First-principles data

ice VIII (H2O) (space group I41/amd), -1% biaxial strain in the (001) plane; revPBE+D3; calculated VBM–CBM gap: 5.87 eV; vs experiment: unstrained H2O (ice, P63/mmc): optical gap 7.4 eV (ultraviolet absorption edge)
Cu; GFN1-xTB (tight binding); E − E(P63/mmc): -3.79 meV per atom
S2 Se2 Ta1 W1, atomically thin sheet; PBEsol; average DOS within approximately ±0.2 eV of the Fermi level: 0.541 states/eV per atom
Cu1 O1 (space group P6_3/mmc, #194), P = 2 GPa; r2SCAN+rVV10; volume per atom: 11.7 Å³/atom; vs experiment: Cu1 O1 (C2/c) at ambient pressure: volume 10.13 Å³/atom (diffraction)
4H-ZnSe (space group P6_3mc, #186), +1.2% (0001) biaxial strain; SevenNet-0 (machine-learned potential); volume per atom: 24.0 Å³/atom; vs experiment: unstrained ZnSe (F-43m): volume 22.55 Å³/atom (diffraction)
CeHfN2 (space group P4/mmm); PBEsol; formation energy per atom: -1.65 eV per atom
Bi1 Pb1 (space group P-6m2, #187); PBEsol; average DOS within approximately ±0.2 eV of the Fermi level: 0.547 states/eV per atom; Fermi-surface average of v_F: 11.56 10⁵ m/s
Al16 Mn7 Y6 (space group I4/mmm, #139); PBE; volume per atom: 17.7 Å³/atom